Simulation summary

| Compound | Space group | Case | Theory | Remark | Highest phonon wavenumber at q = 0 (without LO–TO splitting) [cm⁻¹] | experiment |
|---|---|---|---|---|---|---|
| Mg2Zn3Se5 | I-4m2, no. 119 | - | PET-OMAD-S (machine-learned potential) | without LO-TO splitting | 341 | - |
| InGe2Sb | I-42d | - | r2SCAN meta-GGA | without LO-TO splitting | 228 | - |
| CaPdGa2Pb | I4mm, no. 107 | - | HSE03 | without LO-TO splitting | 179 | - |
| Ga5AlAs4Sb2 | Pmm2, no. 25 | - | HSE06 hybrid DFT | without LO-TO splitting | 352 | - |
| In4S3SeTe2 | R3m | on the lattice of Sb4S3SeTe2 | rVV10 | without LO-TO splitting | 229 | - |
| ilmenite-type MgSiO3 | - | - | r2SCAN meta-GGA | without LO-TO splitting | 800 | highest zone-centre phonon = 802 cm⁻¹ (powder, 293 K, Raman spectroscopy) |
| BaGe2Si2 | P-3m1, no. 164 | - | DFT (PBEsol) | without LO-TO splitting | 318 | - |
| Mg3SeTe2 | I-4m2, no. 119 | - | DFT (PBEsol) | without LO-TO splitting | 294 | - |
| MgCd4Se2Te3 | R3m, no. 160 | at 2 GPa | PET-OMat-S (machine-learned potential) | without LO-TO splitting | 278 | - |
| Cd5SeTe4 | R3m | on the lattice of Hg5SeTe4 | PET-OMat-S (machine-learned potential) | without LO-TO splitting | 168 | - |
| CrFe4Pd | F-43m | - | r2SCAN meta-GGA | without LO-TO splitting | 402 | - |
| YNbO4 | I41/amd, no. 141 | on the lattice of YVO4 | r²SCAN+D3(BJ)-ATM | without LO-TO splitting | 992 | unstrained YNbO4 (M fergusonite (monoclinic), C2/c): highest zone-centre phonon = 815 cm⁻¹ (powder, Raman-active modes only, Raman spectroscopy) |
| Sn3Si6C | Imm2, no. 44 | +1% biaxial strain in the (001) plane | PET-OMat-S (machine-learned potential) | without LO-TO splitting | 465 | - |
| SrTaN2 | R-3m | - | DFT (PBEsol) | without LO-TO splitting | 593 | - |
| Sc2TeSe3 | P1, no. 1 | -4.5% biaxial strain in the (010) plane, other dimensions held | DFT (PBEsol) | without LO-TO splitting | 309 | - |
| NbSe | P63/mmc | - | r2SCAN meta-GGA | without LO-TO splitting | 233 | - |
| CsBrF | I4/mmm, no. 139 | - | DFT (PBEsol) | without LO-TO splitting | 285 | - |
| Ba3La4O9 | R32 | - | DFT (PBEsol) | without LO-TO splitting | 588 | - |
| RuNi2Cu | P-6m2, no. 187 | - | MACE-MPA-0 (machine-learned potential) | without LO-TO splitting | 239 | - |
| Pt3Se8 | R-3, no. 148 | - | vdW-DF2 | without LO-TO splitting | 179 | - |
| CoB2 | P63/mmc | - | HSE06 hybrid DFT | without LO-TO splitting | 704 | - |
| Ruddlesden-Popper Sr3Fe2O6 | I4/mmm | - | r2SCAN meta-GGA | not the ground state; without LO-TO splitting | 618 | - |
| Zn5Se2Te3 | I-4m2, no. 119 | - | r2SCAN meta-GGA | without LO-TO splitting | 216 | - |
| Hf3TiO8 | C2/m, no. 12 | on the lattice of Hf3ZrO8 | HSE06 hybrid DFT | without LO-TO splitting | 754 | - |